At the PET-MAD-S 1.6 (machine-learned potential) level, monoclinic SnPbGe₂ (Pm, No. 6) shows a formation energy of 0.1 eV/atom. At the DFT-LDA level, a Ge_Sb center in rhombohedral K₅CuSb₂ (R3̄m, No. 166) (biaxially strained by +1.2% in the ordered crystal's own (0001) plane, 1 out of 8) shows a computed widest gap near the Fermi level of 0.309 eV and a computed gap between filled and empty levels of 0.000 eV. According to SevenNet-0 (machine-learned potential), the (101) surface of MoNi (P4/mmm) (6.4 Å film) has a surface energy of 2.3 J/m2. At the DFT (PBE) level, the (112̄0) WC-type ZrS surface (d_slab = 6.9 Å) shows a mean distance to the nearest neighbour of 2.580 Å, a distance between the film's outermost nuclei of 5.325 Å and a shortest distance between two atoms of 2.556 Å. According to CHGNet 0.3.0 (machine-learned potential), GaP has a volume of 21 Å³/atom. As measured, GaP (F-43m) has a volume of 20.24 Å³/atom (diffraction). According to AM05, Al substituting for Ge (site 3 of 5) in SiGe5N8 (Pm) (1 in 10) (remark: doubtful: the moment doesn't fit the electron count, so bands are partly filled on this k-mesh) has a computed widest gap near the Fermi level of 2.652 eV and a computed gap between filled and empty levels of 0.000 eV. At the PBE+D3(BJ) level, a 2D sheet of monoclinic SnSSe (Pm, No. 6) (1L nanosheet) shows a cleavage energy of 0.3 J/m2. According to r2SCAN meta-GGA, the (010) surface of Co4HfZrSi4 (C2/m) (5.5 Å film) (remark: doubtful: it includes the strain energy of another functional's geometry) has a surface energy of 2.8 J/m2. According to PET-OMat-S (machine-learned potential), rhombohedral PtCdAl₄ (R3̄m, No. 166) has a lowest optical phonon at the zone centre (negative if imaginary) of 57.35 cm⁻¹. According to MACE-MPA-0 (machine-learned potential), Sc3GaBAlN6 (Cm) has a highest zone-centre vibration of the computed cell of 1038 cm⁻¹. According to DFT-LDA, monoclinic CsLiAu₂S₂ (C2/m, No. 12) has an electron effective mass of 0.36 m_e. At the r2SCAN meta-GGA level, vacancy-ordered double perovskite Rb2ZrCl6 (Fm-3m) shows a lattice constant a of 10.22 Å, a density of 2.958 g/cm³, a mean distance to the nearest neighbour of 2.726 Å and a mean distance from Rb to its 12 nearest neighbours of 3.613 Å. Experiment gives it a = 10.2 Å (K2PtCl6 type (J1_1)) and a density of 2.94 g/cm³ (298 K).